monoclinic Sn₂CoPdAg₄ (space group #6) was studied in SevenNet-l3i5 (machine-learned potential), where its incompressibility equals 105 GPa.

tetragonal TaTiBa₂O₆ (space group #123) was studied in PBEsol, where its average volume per atom equals 13.2 Å³ per atom.

Within PBE, an isolated sheet of Mn₂PSbS₆ is found to have a magnetic moment of 0.40 Bohr magnetons per atom.

rhombohedral Ga₂CS (space group #160) (uniaxially strained by +2% along [0001]) was studied in PBE (remark: without LO-TO splitting), where its highest-frequency Γ mode without LO–TO splitting equals 584 cm-1.

WAl5 (space group P6322) was studied in MACE-MPA-0 (machine-learned potential), where its formation enthalpy equals -0.15 eV atom⁻¹.

Within PBE, RbGeBr3 (space group Pm-3m) (on the lattice of RbSnBr3) is found to have a G_VRH of 7.31 GPa, a Young's modulus (Voigt–Reuss–Hill average) of 17.62 GPa, an elastic constant C11 of 20.95 GPa, an elastic constant C12 of 4.49 GPa and an elastic constant C44 of 6.75 GPa.

orthorhombic Ti₂PbBaO₆ (space group #25) (-1.6% equibiaxial strain in (010)) was studied in HSE06, where its theoretical lowest direct band-gap energy E_dir equals 3.360 eV.

Within PET-OMat-S (machine-learned potential), orthorhombic Ta₂SiGe₃ (space group #38) is found to have a formation enthalpy of -0.21 eV atom⁻¹.

monoclinic CoLiF₄ (space group #14) (uniaxially strained by -2% along [100]) was studied in r2SCAN (remark: not the ground state; without LO-TO splitting), where its highest-frequency Γ mode without LO–TO splitting equals 598 cm-1.

antiperovskite GaCr₃N (space group #221) (-2.4% equibiaxial strain in (001)) was studied in r2SCAN, where its minimum optical phonon frequency ω_min at the Γ point (imaginary modes negative) equals -32.68 cm-1.

tetragonal lanthanum tantalate (space group #115) was studied in r2SCAN, where its mass per unit volume equals 8.477 g/cm3, its ⟨dNN⟩ equals 2.157 Å, its lattice constant a equals 3.610 Å, its c-axis length equals 5.768 Å and its mean distance d_avg of the 4 nearest atoms from the La site equals 2.291 Å.

trigonal chromium antimony trisulfide (space group #156) was studied in rev-vdW-DF2, where its electronic density of states near the Fermi level (within about 0.2 eV) equals 0.441 states/eV per atom, its spin polarisation in the vicinity of the Fermi level equals 92.13 % and its maximum local spin moment equals 2.883 μB. As measured, CrSbS3 (Pnma) has an ordered moment of 2.37 μB (for Cr, neutron powder diffraction).

Within PBEsol, monoclinic PbS₂O₅ (space group #14) is found to have a mass per unit volume of 4.927 g/cm3, a ⟨dNN⟩ of 1.660 Å, a lattice constant a of 4.495 Å, a unit-cell edge length b of 9.272 Å, a c-axis length of 12.02 Å and a conventional unit cell angle β of 109.0 degrees.

Within PBEsol, monoclinic CrMoSi₂ (space group #4) (-1.6% equibiaxial strain in (100)) is found to have an average volume per atom of 12.8 Å³ per atom.

Within r2SCAN, orthorhombic Hf₃Zr₃N₈ (space group #44) (remark: doubtful: it includes the strain energy of another functional's geometry) is found to have a formation enthalpy of -1.81 eV atom⁻¹.

Within r2SCAN, an isolated sheet of ScSbSeTe₂ (remark: doubtful) is found to have a CBM depth below vacuum of 4.08 eV.

tetragonal tungsten disilicide (uniaxially strained by +1% along [001]) was studied in PBEsol (remark: without LO-TO splitting), where its highest-frequency Γ mode without LO–TO splitting equals 435 cm-1. In experiments on WSi2 (I4/mmm), the highest zone-centre phonon is 450 cm⁻¹ (film, Raman scattering).

hexagonal tantalum phosphide (space group #189) was studied in r²SCAN+SOC, where its average volume per atom equals 17.8 Å³ per atom.

Within PBEsol, rutile hafnium oxide (+1.6% equibiaxial strain in (001)) is found to have a total (electronic + ionic) dielectric constant of 28.1. In the lab, HfO2 (phase not stated) shows a static permittivity of 25 (gate dielectric).

HfNbN2 (space group Cm) was studied in r2SCAN, where its average volume per atom equals 11.2 Å³ per atom.

Within LDA, tetragonal Pd₄PtRuSi₆ (space group #121) is found to have a mass per unit volume of 8.003 g/cm3, a ⟨dNN⟩ of 2.428 Å, a lattice constant a of 5.053 Å, a c-axis length of 14.47 Å and a mean distance d_avg of the 8 nearest atoms from the Pd site of 2.547 Å.

ErCoMnSi2 (space group I-4m2) was studied in SevenNet-0 (machine-learned potential) (remark: not the ground state), where its minimum optical phonon frequency ω_min at the Γ point (imaginary modes negative) equals 121.1 cm-1.

Within PBEsol, monoclinic Au₂In₂O₃S₃ (space group #5) (-2% equibiaxial strain in (100)) is found to have a maximum first-shell O–neighbour separation r_max of 2.249 Å and a relative change in the (100) interplanar spacing of 2.166 %.

NaSr2Ta3O10 (space group P4/mmm) was studied in SevenNet-l3i5+D3(BJ) (machine-learned potential), where its formation enthalpy equals -2.90 eV atom⁻¹.

Within MACE-MPA-0 (machine-learned potential), Ni3CuAl2 (space group P-6m2) is found to have a minimum optical phonon frequency ω_min at the Γ point (imaginary modes negative) of -74.87 cm-1.

Within PET-OMAD-S+D3(BJ) (machine-learned potential), monoclinic indium monoselenide (+1.5% equibiaxial strain in (010)) is found to have an average volume per atom of 24.2 Å³ per atom.

trigonal SnSiO₄ (space group #164) was studied in RPBE, where its theoretical lowest direct band-gap energy E_dir equals 1.722 eV.

In2Ga2AsP3 (space group Imm2) (at 0.5 GPa) was studied in PBE, where its electronic density of states near the Fermi level (within about 0.2 eV) equals 0.364 states/eV per atom.

tetragonal Nb₂CN (space group #129) (uniaxially strained by +3% along [001]) was studied in PET-MAD-S 1.6 (machine-learned potential), where its average volume per atom equals 11.3 Å³ per atom.

Within SCAN, trigonal SnMgAu₂Y₂ (space group #156) is found to have an electronic density of states near the Fermi level (within about 0.2 eV) of 0.676 states/eV per atom.

Within rev-vdW-DF2, trigonal TaSi₄C₅ (space group #156) (remark: doubtful: it includes the strain energy of another functional's geometry) is found to have a formation enthalpy of -0.09 eV atom⁻¹.

tetragonal SnCd₄SeTe₄ (space group #99) was studied in rev-vdW-DF2 (remark: doubtful: the cell's symmetry or starting geometry may have kept it from a lower structure), where its electronic density of states near the Fermi level (within about 0.2 eV) equals 0.587 states/eV per atom.